First-principles data

When MoTe2 (2H, P63/mmc) is measured, the band gap is 0.88 eV (300 K, infrared measurement at ambient conditions).
Task: estimate the HSE06 result for 3R-MoTe2 (R3m).
Answer: calculated band gap 1.2 eV

Q: What does r²SCAN give for the (131) NbGaSi surface (Cmcm)?
A: The work function is 4.4 eV.

Task: estimate the r2SCAN+rVV10 result for SrCaS2 (R-3m).
Answer: bulk modulus 58 GPa

Q: What does r2SCAN+rVV10 give for the (0001) surface of Sb2SiTe4 (R-3m)?
A: The ionization potential is 4.8 eV.

Q: What does r²SCAN give for Sc₄Hf₈Ta₄C₁₅ (R-3m)?
A: The formation energy is -0.9 eV/atom.

Task: estimate the r2SCAN+U result for Mg₈MnMo₁₅O₃₂ (P-1).
Answer: calculated band gap with spin-orbit coupling 0.91 eV

In experiments on BN (c-BN, diamond-like, F-43m), the density is 3.43 g/cm³. In experiments on BN (zincblende, F-43m), the cohesive energy is 6.8 eV per atom.
Q: What does r2SCAN+rVV10 give for BN (P-62c)?
A: The density is 2.27 g/cm³, the energy above competing phases is 6 meV/atom and the cohesive energy is 6.95 eV/atom.

Q: What does r²SCAN give for Ti4Au6N3 (R-3m)?
A: The magnetic moment is 0.0 μB/atom.

Q: What does r2SCAN+rVV10 give for Sc₅ZrN₄ (P2/m)?
A: The magnetic moment is 0.0 μB/atom.

Task: estimate the r²SCAN result for the (112) ZnGa₂SnN₄ surface (I-42m) (remark: may be polar).
Answer: surface energy 2.3 J/m2

Q: What does the study of doping limits (r2SCAN, against HSE06's band edges) give for Cd₂ZnSe₃ (Cc)?
A: The p-type doping limit above the valence-band top is -0.22 eV and the n-type doping limit below the conduction-band bottom is -0.76 eV.

Task: estimate the r²SCAN result for tetragonal ThAs₂.
Answer: calculated band gap 0.0 eV

Task: estimate the r2SCAN+rVV10 result for the (10-10) Sc₅Bi₃ surface (P6₃/mcm).
Answer: surface energy 1.0 J/m2

Q: What does r2SCAN+rVV10 give for (CO₂)(SO₂F₂) (Cmm2)?
A: The bulk modulus is 11 GPa.

Q: What does r2SCAN+U give for CaMnAlO₄ (Pnma)?
A: The density is 4.37 g/cm³ and the energy above competing phases is 56 meV/atom.

Q: What does r²SCAN give for interstitial C in Ti3Pd5In (P4/nmm)?
A: The binding energy of one added C atom is 0.68 eV, the volume that one added C atom takes up is 8.3 Å³ and the change of the cell's net moment with one C atom added is 0.00 μB.

Task: estimate the r2SCAN+rVV10, against HSE06's band edges result for a hydrogen interstitial defect (Hᵢ) in HgZnSi₂As₄ (I-4).
Answer: defect's donor level, below the conduction-band bottom 0.66 eV, defect's acceptor level, above the valence-band top 0.85 eV, defect's deepest level, from the nearer band edge 0.66 eV and formation energy of interstitial H⁺ at the valence-band top 0.96 eV

Q: What does r²SCAN give for the (10-10) MgZn₃O₄ surface (P6₃mc)?
A: The ionization potential is 6.2 eV.

Q: What does r²SCAN give for Ni₈GaAl (P4/mmm)?
A: The density is 8.60 g/cm³, the energy above competing phases is 7 meV/atom, the cohesive energy is 4.64 eV/atom and the states at Fermi level is 0.68 per eV per atom.

Q: What does HSE06 give for Sc₂Sn₅O₁₃ (P-1)?
A: The magnetic moment is 0.0 μB/atom.

Q: What does r²SCAN give for the (102) Ru₃Nb₄O₁₄ surface (P4₂/mnm)?
A: The surface energy is 1.5 J/m2.

Q: What does r²SCAN give for Ag₂HgSiO₄ (Cc) (non-spin-polarized)?
A: The formation energy is -1.2 eV/atom.

Q: What does r2SCAN+rVV10 give for KTi₂W₅Bi (P4/nmm)?
A: The bulk modulus is 63 GPa.

Q: What does r²SCAN give for Ru8Cu (P-3m1)?
A: The volume is 13 Å³/atom.

Q: What does HSE06 (on a learned potential's structures, which DFT didn't relax again where its forces were small, with any size correction from that potential's own relaxations, and in HSE06's lattice) give for Li₄NH (I4₁/a) (ion: Li, by: vacancy, directions: 3)?
A: The migration barrier for Li by vacancies in all three directions, by HSE06 is 0.36 eV.

Q: What does r²SCAN give for YPd₅Hg₂ (I4/mmm) (face: (0 0 1))?
A: The mean surface energy of the equilibrium shape is 1.11 J/m², the share of the equilibrium shape on its main form of face is 40 %, the flatness of the equilibrium shape is 1.12, the elongation of the equilibrium shape is 1, the sphericity of the equilibrium shape is 0.94 and the formation energy of a 5 nm particle is -0.368 eV per atom.

Task: estimate the r²SCAN result for Tl₄Ru₄O₁₃ (Pmma).
Answer: volume 13 Å³/atom

Q: What does r²SCAN give for the (120) surface of Mg2Zn3O5 (Pna21)?
A: The surface energy is 1.2 J/m2.

Task: estimate the DD-RSH-CAM with spin-orbit coupling result for BaWS₄ (Pnna).
Answer: calculated excess of the least direct gap over the band gap by DD-RSH-CAM 0.00 eV

Q: What does LDA give for Ir₂Pt₂Cu (P-3m1)?
A: The magnetic moment is 0.0 μB/atom.

Q: What does TASK give for ThHf2N4 (Cmcm)?
A: The calculated excess of the least direct gap over the band gap in TASK is 0.48 eV.

Q: What does r²SCAN give for BaNd₂CuO₅ (P4/mbm) (remark: 4f moments left out; the magnetic order is undecided)?
A: The magnetic moment is 0.1 μB/atom.